Computed values

HSE06 predicts that Ca₄PAsO in I4mm has a theoretical band-gap energy of 2.05 eV.
AM05 gives Ga₄BP₅ in I-4m2 (remark: doubtful: it includes the strain energy of another functional's geometry) an E_form of -0.28 eV per atom.
HSE06 gives RbAgCdTe₂ in I-4m2 a calculated density of 5.627 g/cm3, an average distance from each atom to its closest neighbor of 3.102 Å, a unit cell dimension a of 4.602 Å, a unit-cell edge length c of 15.63 Å and a mean distance between the silver site and the 4 closest atoms of 2.905 Å.
DD-r2SCANH gives AgSc₂AsSe₂ in I-4m2 a theoretical lowest direct band-gap energy E_dir of 2.703 eV.
SG4 predicts that In3GaAs2Sb2 in Cm has an E_form of -0.08 eV per atom.
DSH gives Sr2AgO2Br in R-3m a theoretical lowest direct band-gap energy E_dir of 5.665 eV.
PBEsol predicts that hexagonal ZrO has a mean atomic volume of 12.6 Å3/atom. As measured, ZrO (Fm-3m) has a volume of 12.33 Å³/atom (diffraction).
PBEsol gives PdCuAsO in P4/nmm an E_form of -0.30 eV per atom.
PET-MAD-S 1.6 (machine-learned potential) gives TiCu2 in P4/nmm a modulus of rigidity (Hill average) of 52.45 GPa, an E_Hill of 138.3 GPa, a single-crystal elastic constant C11 of 155.2 GPa, a single-crystal elastic constant C12 of 122.6 GPa, a single-crystal elastic constant C13 of 104.5 GPa and a single-crystal elastic constant C33 of 169.6 GPa.
HSE06 predicts that In₂Ga₂P₂SbAs in P2 has a calculated density of 5.070 g/cm3, an average distance from each atom to its closest neighbor of 2.495 Å, a unit cell dimension a of 5.882 Å, a b-axis lattice constant of 5.930 Å, a unit-cell edge length c of 5.894 Å and a β (conventional cell) of 90.25 deg.
PBEsol predicts that LiTiRhSi in F-43m has a modulus of rigidity (Hill average) of 91.54 GPa, an E_Hill of 232.1 GPa, a single-crystal elastic constant C11 of 237.5 GPa, a single-crystal elastic constant C12 of 131.1 GPa and a single-crystal elastic constant C44 of 131.7 GPa.
PBEsol gives HfFe₄Pd in F-43m (+4.5% shear strain between [110] and [001]) a lowest zone-centre optic mode frequency (negative when imaginary) of 131.0 cm⁻¹.
GW (G₀W₀@r2SCAN) gives InHI in Immm a theoretical band-gap energy of 2.60 eV.
EAM (force field) predicts that TiNiCuAl in F-43m has a mean atomic volume of 14.2 Å3/atom.
r²SCAN gives In₄GaP₄Sb in R3m a lowest zone-centre optic mode frequency (negative when imaginary) of 30.13 cm⁻¹.
r2SCAN+D3(BJ) gives SbO in P-3m1 a calculated density of 6.324 g/cm3, an average distance from each atom to its closest neighbor of 2.374 Å, a unit cell dimension a of 3.589 Å, a unit-cell edge length c of 19.45 Å and an average distance from the O site to its first coordination shell of 2.392 Å.
r²SCAN gives Li₂V₂Se₅S in P1 a theoretical band-gap energy of 0.80 eV.
PET-OMat-S (machine-learned potential) predicts that Pt₅Ni in P4/mmm (remark: without LO-TO splitting) has a maximum zone-center phonon frequency (no LO-TO splitting) of 235 cm⁻¹.
HSE06+D3(BJ) gives Lu₂CCl₂ in R-3m (at 3 GPa) a mean atomic volume of 18.7 Å3/atom.
r2SCAN+rVV10 predicts that GeSc₂Te₄ in R-3m has a unit cell dimension a of 4.151 Å, a unit-cell edge length c of 40.93 Å, a calculated density of 5.489 g/cm3, an average distance from each atom to its closest neighbor of 2.887 Å, a minimum first-shell distance around Te of 2.832 Å and a maximum distance from Te to its first-shell neighbors of 3.066 Å.
PET-OMAD-S (machine-learned potential) predicts that HgPb₃Se₄ in P-43m has a mean atomic volume of 36.1 Å3/atom.
PBEsol gives wurtzite GaAs in P6₃mc a theoretical lowest direct band-gap energy E_dir of 0.387 eV. Experimentally, GaAs (sphalerite, F-43m) has a band gap of 1.43 eV (at Γ).
Stillinger-Weber (force field) predicts that ZnCd₃S₂Se₂ in Cm has a mean atomic volume of 24.9 Å3/atom.
DSH predicts that PbO in P213 has a theoretical lowest direct band-gap energy E_dir of 3.556 eV. In experiments on PbO (P4/nmm), the smallest direct gap is 2.84 eV (300 K, optical absorption).